First-principles data

thallium lanthanum sulfide TlLa5S8 [I-4] | r2SCAN | G-modulus: 31.4 GPa | Young's modulus: 81.4 GPa | Poisson's ratio: 0.30 | mass per unit volume: 5.56 g/cm³ | B: 66.6 GPa | elastic anisotropy index Aᵁ: 0.67; vs measured: TlLa5S8 (Th3P4 type, I-43d): density = 5.63 g/cm³ (X-ray density)
Sr2Pt2Zn3 intermetallic [C2/m] | r2SCAN | G-modulus: 29.6 GPa | Young's modulus: 77.5 GPa | Poisson's ratio: 0.31 | mass per unit volume: 8.34 g/cm³ | B: 65.7 GPa | elastic anisotropy index Aᵁ: 1.1
copper chromium hafnium selenide Cu2Cr3HfSe8 [R-3m] | r2SCAN | G-modulus: 29.9 GPa | Young's modulus: 79.6 GPa | Poisson's ratio: 0.33 | mass per unit volume: 6.22 g/cm³ | B: 78.1 GPa | elastic anisotropy index Aᵁ: 0.03
CBTS [P3121] | r2SCAN | G-modulus: 27.8 GPa | Young's modulus: 72.2 GPa | Poisson's ratio: 0.30 | mass per unit volume: 4.58 g/cm³ | B: 59.0 GPa | elastic anisotropy index Aᵁ: 0.01; vs measured: BaCu2SnS4 (trigonal, P31): density = 4.574 g/cm³ (single crystal, calculated from X-ray cell)
Yb2FeC4 [Ibam] | r2SCAN | G-modulus: 56.6 GPa | Young's modulus: 144 GPa | Poisson's ratio: 0.27 | mass per unit volume: 8.29 g/cm³ | B: 103 GPa | elastic anisotropy index Aᵁ: 1.1
La14MgAl intermetallic [P4/mmm] | r2SCAN | G-modulus: 16.9 GPa | Young's modulus: 42.0 GPa | Poisson's ratio: 0.24 | mass per unit volume: 5.99 g/cm³ | B: 27.3 GPa | elastic anisotropy index Aᵁ: 0.65
barium arsenide Ba7As3 [P63mc] | r2SCAN+rVV10 | G-modulus: 11.7 GPa | Young's modulus: 29.4 GPa | Poisson's ratio: 0.25 | mass per unit volume: 4.66 g/cm³ | B: 19.5 GPa | elastic anisotropy index Aᵁ: 0.16
tellurite (tellurium dioxide) | r2SCAN+rVV10 | G-modulus: 21.3 GPa | Young's modulus: 53.2 GPa | Poisson's ratio: 0.25 | mass per unit volume: 5.78 g/cm³ | B: 28.5 GPa | elastic anisotropy index Aᵁ: 3.0; vs measured: density = 5.91 g/cm³ (tellurite), bulk modulus = 51.3 GPa (orthorhombic); TeO2 (amorphous): Young's modulus = 50.7 GPa (298 K, ultrasonic); TeO2 (tetragonal, P41212): shear modulus = 18.99 GPa (298 K, Hill average from single-crystal constants, ultrasonic pulse), Poisson's ratio = 0.31 (298 K, Hill average from single-crystal constants, ultrasonic pulse)
NaInSi2O6 [C2/c] | r2SCAN | G-modulus: 56.8 GPa | Young's modulus: 145 GPa | Poisson's ratio: 0.28 | mass per unit volume: 4.13 g/cm³ | B: 107 GPa | elastic anisotropy index Aᵁ: 0.55; vs measured: density = 4.13 g/cm³ (pyroxene, calculated from X-ray cell), bulk modulus = 109 GPa (single crystal, single-crystal X-ray diffraction in a diamond anvil cell to 7.83 GPa)
ordered Mn3Ge0.5Si0.5 [P4/mmm] | r2SCAN | G-modulus: 75.0 GPa | Young's modulus: 175 GPa | Poisson's ratio: 0.17 | mass per unit volume: 6.74 g/cm³ | B: 87.5 GPa | elastic anisotropy index Aᵁ: 0.57
strontium nickel iridium oxide Sr2NiIrO6 [P1] | r2SCAN+U | G-modulus: 41.1 GPa | Young's modulus: 113 GPa | Poisson's ratio: 0.38 | mass per unit volume: 7.12 g/cm³ | B: 151 GPa | elastic anisotropy index Aᵁ: 3.0
V3WFe2 intermetallic [Cmmm] | r2SCAN | G-modulus: 94.8 GPa | Young's modulus: 238 GPa | Poisson's ratio: 0.25 | mass per unit volume: 9.35 g/cm³ | B: 161 GPa | elastic anisotropy index Aᵁ: 0.07
Sc2CuGa3 intermetallic [Pmm2] | r2SCAN | G-modulus: 65.6 GPa | Young's modulus: 160 GPa | Poisson's ratio: 0.22 | mass per unit volume: 5.90 g/cm³ | B: 92.7 GPa | elastic anisotropy index Aᵁ: 0.35
tetragonal gadolinium molybdate | r2SCAN | G-modulus: 30.7 GPa | Young's modulus: 79.0 GPa | Poisson's ratio: 0.29 | mass per unit volume: 4.47 g/cm³ | B: 62.2 GPa | elastic anisotropy index Aᵁ: 0.07; vs measured: Gd2Mo3O12 (phase not stated): density = 4.6 g/cm³
Zr2Mn2Sn intermetallic [Cmmm] | r2SCAN | G-modulus: 44.1 GPa | Young's modulus: 114 GPa | Poisson's ratio: 0.29 | mass per unit volume: 7.03 g/cm³ | B: 89.5 GPa | elastic anisotropy index Aᵁ: 0.68
La2CuPN [P21/m] | r2SCAN | G-modulus: 50.0 GPa | Young's modulus: 128 GPa | Poisson's ratio: 0.28 | mass per unit volume: 6.40 g/cm³ | B: 96.9 GPa | elastic anisotropy index Aᵁ: 0.13